La2Ti2O5Se2 (I4/mmm) by HSE → calculated Eg^dir 1.309 eV, median optical transition energy E_med 6.293 eV
Ga4Al2P3As3 (Pm), +1.2% uniaxial strain parallel to [100] by r²SCAN+D3(BJ) → CBM effective mass 0.21 m_e
TaV8Mo (C2/m) by r²SCAN → unit-cell edge length a 12.46 Å, b 4.273 Å, c-axis lattice parameter 5.305 Å, ρ_calc 8.127 g cm⁻³, mean distance to the closest neighbouring atom 2.530 Å, lattice angle β of the conventional cell 98.19 °
Ti2MnPt2CoAl2 (C222), C222 site ordering by HSE → magnetization M 0.25 μB/atom
Hf3Ir2PdGaAl2 (Amm2) by DFT-LDA → V/N 16.4 Å^3/atom
MgCdSn4O6 (Pm), biaxial ε∥ = -2%, (001) plane by r²SCAN+D3(BJ) → maximum first-shell bond length around magnesium 2.011 Å, perpendicular strain ε⊥ along the (001) normal 2.783 %
Co3Ni (R-3m) by DFT-LDA → magnetization M 1.31 μB/atom
Cr3Ni (Pm-3n), +1% biaxial strain in the (001) plane by MS-PBEl → R at 589 nm 70.76 %, n at 589 nm 3.414, absorption index k at 589 nm 5.217, n at 193 nm 0.870, absorption index k at 193 nm 2.358
AgIn3P2Te2 (P-4m2) by r²SCAN (remark: without LO-TO splitting) → highest Γ-point phonon frequency 306 cm⁻¹
YPd6Sb (P4/mmm) by GGA-PBEsol (remark: without LO-TO splitting) → highest Γ-point phonon frequency 201 cm⁻¹
AgNiCuAl (Pmmm) by optPBE-vdW (remark: without LO-TO splitting) → highest Γ-point phonon frequency 260 cm⁻¹
AgGa2PSe2 (I-4m2) by GGA-PBEsol → V/N 22.8 Å^3/atom
USb2 (P4/nmm), +1.5% uniaxial strain along [100] by DFT-LDA → calculated energy band gap 0.00 eV; vs expt.: unstrained USb2 (P4/nmm): band gap 0 eV (a metal, no gap)
PtSCl2 (P-1), +2.4% biaxial strain in the (100) plane by r²SCAN+rVV10 → maximum first-shell bond length around chlorine 2.391 Å, perpendicular strain ε⊥ along the (100) normal -2.666 %
Cu4SiGeTe6 (Cm), -0.8% biaxial strain in the (100) plane by HSE → calculated energy band gap 0.00 eV
LaY3Ag2 (P4/mmm), +1.2% uniaxial strain parallel to [110] by r²SCAN+SOC → near-Fermi-level density of states (DOS, window half-width ≈ 0.2 eV) 1.043 states/eV per atom, E_strain 0.711 meV atom⁻¹, uniaxial stress (+ tensile, − compressive) 0.682 GPa
CoPd5 (P-6m2), +1.6% biaxial strain in the (0001) plane, other dimensions held by SevenNet-0 (machine-learned potential) → E_strain 8.703 meV atom⁻¹, average in-plane stress (tensile positive) 5.603 GPa
Mg2GeO4 (magnesium orthogermanate) (Fd-3m), at 7.5 GPa by HLE17 → CBM effective mass 0.39 m_e
A15 V3Sn (Pm-3n) by TM → V/N 14.9 Å^3/atom; vs expt.: volume 15.39 Å³/atom (diffraction)
BeCd3Se2Te2 (Pmm2) by HSE → calculated Eg^dir 1.528 eV, median optical transition energy E_med 5.549 eV
Cs2YScSe4 (P-3m1) by WC → calculated energy band gap 1.52 eV
Mg4Ta2Pd3Ir3 (P4/mmm) by optPBE-vdW → near-Fermi-level density of states (DOS, window half-width ≈ 0.4 eV) 0.559 states/eV per atom
Hf3VTe8 (R-3m) by r²SCAN+D3(BJ) → near-EF spin polarization 50.99 %
Zr3In (P63/mmc) by MS1 → near-Fermi-level density of states (DOS, window half-width ≈ 0.2 eV) 0.931 states/eV per atom